First-principles data

crystal & symmetry & case & experiment & theory & result \\
\hline
MnVP$_2$O$_8$ & P2$_1$/m & - & - & PBE+U & lattice constant a 4.947 angstrom; length of lattice vector b 6.035 angstrom; c lattice constant 10.05 angstrom; β angle of the conventional unit cell 90.80 deg \\
GaI$_3$O$_9$ & P6$_3$ & - & a = 9.092, c = 5.286 Å (290 K, X-ray structure refinement) & DFT-PBE & lattice constant a 9.216 angstrom; c lattice constant 5.469 angstrom; mass density 4.908 g/cc; mean nearest-neighbour distance 1.850 angstrom \\
MnSO3F & P21/c & - & - & PBE+U & lattice constant a 5.051 angstrom; length of lattice vector b 5.690 angstrom; c lattice constant 12.84 angstrom; β angle of the conventional unit cell 108.1 deg \\
NaZnP & P4/nmm & -3% uniaxial strain along [001] & unstrained NaZnP (P4/nmm): a = 4.066 Å & DFT-PBEsol & lattice constant a 4.033 angstrom; c lattice constant 6.641 angstrom; mass density 3.670 g/cc; mean nearest-neighbour distance 2.599 angstrom; shortest P nearest-neighbour distance 2.469 angstrom; largest P–ligand distance in the first coordination shell 2.469 angstrom \\